Q: What does r2SCAN+rVV10 give for Ac₃InS₆ (actinium indium sulfide) (No. 36)?
A: The volume is 29.2 Å³ per atom.

Q: What does r2SCAN give for Ti2P (P-62m)?
A: The volume is 14.7 Å³ per atom.

Q: What does r2SCAN give for Y₆IrO₁₂ (yttrium iridium oxide) (No. 148)?
A: The volume is 13.5 Å³ per atom.

Task: estimate the r2SCAN result for MgHg₄Te₅ (magnesium mercury telluride) (No. 119).
Answer: volume 35.0 Å³ per atom

Task: estimate the r2SCAN result for Hf2TaGe2 (P4/mbm).
Answer: volume 17.9 Å³ per atom

Q: What does vdW-DF-cx give for GeSb2Te4 (R3m)?
A: The volume is 30.3 Å³ per atom.

Task: estimate the r2SCAN result for Mg3(BO3)2 (Pnnm).
Answer: volume 9.3 Å³ per atom
Measurements on Mg3(BO3)2 (Pnnm) find a volume of 9.29 Å³/atom (diffraction).

Q: What does HSE06 give for ZnGa2GeN4 (I-42m)?
A: The volume is 11.3 Å³ per atom.

Q: What does r2SCAN+rVV10 give for PrRhIn₄ intermetallic (No. 51)?
A: The volume is 22.8 Å³ per atom.

Task: estimate the r2SCAN result for CaNb2O4 (Pbcn).
Answer: volume 12.6 Å³ per atom
In the lab, CaNb2O4 (Pbcm) shows a volume of 12.55 Å³/atom (diffraction).

Q: What does r2SCAN+rVV10 give for Ge₃Te₄ (No. 227)?
A: The volume is 30.2 Å³ per atom.

Task: estimate the r2SCAN result for HgCd₄Te₅ (mercury cadmium telluride) (No. 160).
Answer: volume 35.2 Å³ per atom

Task: estimate the r2SCAN result for B₂AsP (No. 122).
Answer: volume 12.6 Å³ per atom

Q: What does r2SCAN give for Tm₃Ru intermetallic (No. 62)?
A: The volume is 24.9 Å³ per atom.

Task: estimate the r2SCAN result for K₃AuTe (potassium gold telluride) (No. 62).
Answer: volume 42.3 Å³ per atom

Task: estimate the r2SCAN result for Ti₂Ta₃Mo₄ intermetallic (No. 164).
Answer: volume 16.5 Å³ per atom